First-principles data

hexagonal tungsten sulfoselenide in P-6m2
functional: DD-r2SCANH with spin-orbit coupling
computed energy gap: 1.15 eV
observed: WSeS (P3m1): optical gap = 1.89 eV (film, 1 layer, 4 K, reflectance contrast and photoluminescence)

hexagonal YCu3Be2 in P6/mmm
functional: r2SCAN, harmonic
min. optical phonon freq. at Γ (DFT-r2SCAN, neg. if imag.): 94 cm-1
highest Γ-point phonon frequency without LO-TO splitting (r2SCAN): 494 cm-1
softest cell-doubling zone-boundary phonon in r2SCAN (imaginary frequencies given as negative): -34 cm-1
most negative vibrational frequency with the r2SCAN meta-GGA (0 if all frequencies are real): -34 cm-1
maximum phonon frequency (r2SCAN): 494 cm-1

orthorhombic Zr4O5N2 in Fmm2, (100) slab
functional: DFT (r2SCAN)
surface energy per unit area: 1.56 J/m2

zinc-blende CdSe in F-43m
functional: r2SCAN+rVV10
E_form: -0.73 eV/atom
observed: CdSe (P63mc): formation enthalpy = -136 kJ/mol

tetragonal BaPd4Sb4 in I4/m, (001) slab
functional: DFT (r2SCAN)
WF: 4.15 eV

KInI2 in Pnma
functional: HSE06+D3
computed direct gap E_g^dir: 1.47 eV
bandgap calculated with spin–orbit coupling (SOC): 1.41 eV
density: 4.20 g/cc
decomposition energy ΔE_d (compound minus competing phases): 62 meV/atom

tetragonal BaScSi in P4/nmm, wavelength: 633, thickness: 10
functional: r2SCAN+rVV10
colour coordinate b*: 1
chroma in the L*a*b* color space: 2
solar absorption efficiency of a flat surface: 59 %
T_vis (daylight, 10 nm thick film): 30 %
hyperbolic bandwidth: 0.00 eV
variation of reflectance R with polarisation at 633 nm: 4 points

Li3BC2 in C2/m
functional: DFT (r2SCAN)
minimum ħω_p over polarizations: 0.72 eV
intermediate principal plasma energy normalized to the largest: 1
solar absorption efficiency of a flat surface: 31 %
T_vis (daylight, 10 nm thick film): 84 %
LSPR quality factor −ε′/ε″ (λ = 633 nm): 4.65
reflectance (633 nm): 85 %